cesium manganese arsenide CsMnAs [No. 129], Al substitutional on Mn, on 1 of 8 sublattice sites | LDA (remark: doubtful: it includes the strain energy of another functional's geometry) | substitutional energy: -0.51 eV
scandium zirconium nitride Sc2ZrN3 [No. 164] | PET-MAD-S 1.6 (machine-learned potential) | average volume per atom: 11.6 Å^3/atom
V-Ir-Ni compound VIr8Ni2 [No. 12], (100) facet, slab thickness = 13.0 Å | r²SCAN | average nearest-neighbor distance ⟨dNN⟩: 2.574 Å | slab thickness between the outermost nuclei: 12.01 Å | min. internuclear distance: 2.505 Å
BaIrS2 [Cmcm] | vdW-DF-cx | average volume per atom: 24.1 Å^3/atom
Ba-Cu-Bi compound BaCuBi [No. 187], (11-20) facet, slab thickness = 11.6 Å | r2SCAN+SOC (remark: doubtful: the gap is so narrow that the bands may be crossed or inverted) | calculated band gap Eg: 0.04 eV
scandium titanium nitride ScTi2N2 [No. 71], (010) facet, slab thickness = 6.2 Å | LDA | electron work function: 3.48 eV
CuHf2Bi3 [P-4m2], Pd substituting for Cu, 1 in 4 | PBEsol | substitutional energy: -0.89 eV
Sc4AsTe3 [No. 139] | HSE06 | calculated band gap Eg: 0.00 eV
CsClF6 [R-3m], (11-20) surface, 14.3 Å film | PBEsol+D3 (remark: doubtful: it includes the strain energy of another functional's geometry) | surface formation energy: 0.30 J m⁻²
YAgAl4Ge2 [R-3m], (11-20) surface, 8.4 Å film | HSE06 | electron work function: 4.19 eV
Ge4Si11C [No. 6], neutral missing Si atom (site 8 of 11), 32 atoms per supercell, pure elements as reference | r²SCAN | E_f: 3.00 eV
Sr-Ca-Al compound Sr2CaAl9 [No. 166], Y substitutional on Sr, on 1 of 8 sublattice sites | r2SCAN+SOC | substitutional energy: -0.61 eV
(110)-oriented B3 lithium chloride surface, slab thickness = 3.8 Å | HSE06 | calculated direct band gap: 7.343 eV [lab value: bulk LiCl (rock salt, Fm-3m): band gap 9.4 eV (mostly low-temperature values)]
chalcopyrite-type CuPN2 | B3LYP | calculated largest energy gap near the Fermi level: 3.874 eV | calculated electronic gap between occupied and empty levels: 3.874 eV
cesium lithium bromide CsLiBr2 [No. 71] | PBEsol+D3 | Voigt–Reuss–Hill shear modulus: 6.21 GPa | Hill Young's modulus EH: 16.50 GPa | Poisson's ratio (Voigt–Reuss–Hill average): 0.329 | aggregate compressional wave velocity VP: 2.538 km s⁻¹ | polycrystalline shear wave velocity: 1.281 km s⁻¹ | ΘD (elastic): 133.4 K
silver indium gallium telluride Ag2InGaTe4 [No. 121] | HISS | calculated largest energy gap near the Fermi level: 0.981 eV | calculated electronic gap between occupied and empty levels: 0.981 eV [lab value: AgGa0.5In0.5Te2 (alloy, I-42d): band gap 1.14 eV (film, optical absorption)]
Ta-W compound TaW3, thin film exposing the (010) face, approx. thickness: 9 Å, orientation: {110} (parent cubic basis), substitution: Ti for outermost Ta | r²SCAN | average DOS within approximately ±0.2 eV of the Fermi level: 0.752 states/eV per atom
W-Ir-Rh compound W2IrRh [No. 123], (110) facet, slab thickness = 3.9 Å | r2SCAN+SOC | electron work function: 4.58 eV
LaMnFeSi2 [I-4m2], (100) surface, 4.0 Å film | r²SCAN | net magnetic moment μ: 1.20 Bohr magnetons per atom
Pt-Ni compound Pt3Ni [No. 166], (11-20) facet, slab thickness = 6.8 Å | PBEsol | net magnetic moment μ: 0.36 Bohr magnetons per atom
Ni3In [I4/mmm] | BEEF-vdW (remark: doubtful: the average over energy may be far from the value at the Fermi level itself, and can even change the other way) | average DOS within approximately ±0.2 eV of the Fermi level: 1.320 states/eV per atom
Mo-Co-Pt compound MoCo4Pt [No. 216], vanadium substitutional on Mo, on 1 of 4 sublattice sites | PBEsol (remark: doubtful) | cell parameter a: 6.525 Å | average of the 16 shortest interatomic distances from the doping site: 2.729 Å | per-atom volume change ΔV/V0: 0.049 %
Ti-Nb-Co compound Ti5NbCo6 [No. 12], Cu substitutional on Co (next to 5 Co, 2 Nb and 6 Ti), on 1 of 12 sublattice sites | PET-OMat-S (machine-learned potential) | substitutional energy: 0.66 eV
Pt-Au-Cu compound Pt2AuCu [No. 194] | HSE06 | average DOS within approximately ±0.2 eV of the Fermi level: 0.352 states/eV per atom
FeAlSi [I4mm] | PBEsol | average DOS within approximately ±0.4 eV of the Fermi level: 0.400 states/eV per atom | DOS spin polarization near EF: -14.17 % | maximum local spin moment: 1.003 μB
TiTa2NbCo8 [Cm], Zr substituting for Ta (next to 12 Co, 3 Ta and 1 Ti), 1 in 6 | PBEsol (remark: doubtful: it relaxed to a cell whose proportions differ from the given one's by over 8%) | average DOS within approximately ±0.4 eV of the Fermi level: 1.395 states/eV per atom | DOS spin polarization near EF: -5.69 % | net spin magnetization integrated over the cell: 3.806 μB | maximum local spin moment: 0.226 μB
niobium molybdenum nitride NbMo3N4 [No. 156], W substitutional on Nb (site 1 of 2), x_W = 25% | PBEsol | average DOS within approximately ±0.4 eV of the Fermi level: 0.368 states/eV per atom
Bi2SbSe3 [No. 164], neutral missing Bi atom (site 1 of 2), supercell of 36 atoms | r2SCAN+D3(BJ) | average nearest-neighbor outward relaxation at the defect site: 0.121 Å | max. displacement of host atoms: 0.274 Å
geikielite (magnesium titanate), Na substitutional on Ti, on 1 of 8 sublattice sites | AM05 (remark: doubtful: it includes the strain energy of another functional's geometry) | substitutional energy: 11.19 eV
iridium bismuth oxide IrBi2O6 [No. 7], Sn substitutional on Bi (site 2 of 2), x_Sn = 25% | r²SCAN | average DOS within approximately ±0.4 eV of the Fermi level: 0.402 states/eV per atom
Y3RhIn2Al3 [P-62m] | HSE06 (remark: doubtful) | average DOS within approximately ±0.2 eV of the Fermi level: 0.308 states/eV per atom
V-Ni compound VNi [No. 129], neutral Ni-on-vanadium antisite defect, supercell of 32 atoms | PBEsol | average DOS within approximately ±0.4 eV of the Fermi level: 1.021 states/eV per atom | DOS spin polarization near EF: -0.10 % | net spin magnetization integrated over the cell: 0.205 μB | maximum local spin moment: 0.066 μB